First-principles data

With r2SCAN, we obtain for schiavinatoite (NbBO4) an electronic contribution to the dielectric constant from r2SCAN of 5.47. With r2SCAN, we obtain for the (1 0 2) facet of tetragonal SrZnAsF [P4/nmm] an ionisation energy of 3.56 eV. Calculations on Sc5ZrCo4 [P4/mmm] with r2SCAN yield a largest site-resolved magnetic moment of 1.23 Bohr magnetons, a magnetization of 0.00 T, a modulus of the electron spin polarization P(E_F) of 0.00 % and an E(lowest non-FM order) − E(FM) of -5 meV per magnetic atom. Calculations on orthorhombic CrRh5 [Cmmm] with r2SCAN yield a shear modulus G of 152 GPa and a Young's modulus of 376 GPa. Calculations on monoclinic Ho5Ir2O12 [C2/m] (spin-paired calculation) with r2SCAN yield a crystallographic density D_x of 9.44 g cm⁻³ and a D(E_F) of 0.465 per eV per atom. With r2SCAN, we obtain for tetragonal ZnGa2GeAs4 [I-42m] a crystallographic density D_x of 5.29 g cm⁻³, a formation energy with respect to competing phases of 1 meV per atom and a cohesive energy per atom of 3.15 eV per atom. Calculations on tetragonal FeVSbO6 [P42nm] with spin-polarised G0W0 from r2SCAN (with r2SCAN+U's spin-orbit coupling added) yield a CBM exchange splitting Δ_ex (G₀W₀/r²SCAN + SOC) of 0.00 eV, a G0W0 quasiparticle band gap including spin-orbit coupling (r2SCAN starting point) of 1.64 eV and a r2SCAN+G0W0+SOC separation between the conduction band edge and the lowest unoccupied d state of 0.00 eV. With G0W0 from HSE06, we obtain for Mg2ZnAs2 [P3m1] a min. E_g^dir (G0W0, HSE06 start) of 1.79 eV and a smallest vertical gap relative to the band gap E_g, both from HSE06-based G₀W₀ of 0.27 eV. With r2SCAN, we obtain for trigonal Cu2MgSe2 [P-3m1] a magnetic moment of 0.00 μB per atom. With r2SCAN, we obtain for tetragonal Rb2KZn2F7 [I4/mmm] a shear modulus G of 24 GPa and a Young's modulus of 64 GPa. Calculations on rhombohedral KTe3O6F [R-3] with r2SCAN yield a shear modulus G of 16 GPa and a Young's modulus of 42 GPa. Calculations on tetragonal Nb3Mn3C [I41md] with PBEsol+DMFT at 600 K with a fixed double counting, paramagnetic yield a PM-state E_gap (DMFT) of 0.0 eV, an instantaneous local moment (DFT+DMFT) of 2.839 Bohr magnetons and a local magnetic moment at long times in dynamical mean-field theory of 2.10 Bohr magnetons. Calculations on the (0 0 1) facet of tetragonal ordered Cd0.5Zn0.5S [P-4m2] with r2SCAN yield a surface formation energy of 0.66 J/m². Calculations on trigonal Cs2ZrF6 [P-3m1] with r2SCAN yield a heat of formation of -3.69 eV per atom. With r2SCAN, we obtain for gamma-CuI a shear modulus G of 16 GPa and a Young's modulus of 42 GPa. With r2SCAN+rVV10, we obtain for zinc-blende BP [F-43m] a mean atomic volume of 11.6 Å³/atom. In the lab, it shows a volume of 11.68 Å³/atom (diffraction). Calculations on tetragonal AgInSiSe4 [I-4] with HSE06 yield a mean atomic volume of 27.9 Å³/atom. With r2SCAN, we obtain for monoclinic MnTi2S6 [C2/m] a crystallographic density D_x of 3.10 g cm⁻³, a formation energy with respect to competing phases of 22 meV per atom and a cohesive energy per atom of 4.61 eV per atom. Calculations on monoclinic Na2H(BH4) [Cm] with HSE06 yield a calculated band gap of 5.69 eV. Calculations on Sc5Ir19P12 [P-62m] with r2SCAN yield a mean atomic volume of 14.7 Å³/atom. With derived from r2SCAN and from AFQMC on cohesion (with the RPA's size correction), we obtain for hexagonal KBaP [P-62m] a volumetric cohesive energy from auxiliary-field quantum Monte Carlo of 0.0869 eV/Å³. With r2SCAN, we obtain for tetragonal Th2N2Te [I4/mmm] a shear modulus G of 41 GPa and a Young's modulus of 106 GPa. With derived from r2SCAN+rVV10 and from the RPA on formation and cohesion (on r2SCAN's orbitals), we obtain for chalcopyrite CdSnP2 [I-42d] a RPA heat of formation per unit volume of 1.09 kJ/cm³. With evGW0 from r2SCAN, we obtain for Hf3SiO8 [P-43m] a lowest direct quasiparticle bandgap at the evGW₀ level of 6.88 eV.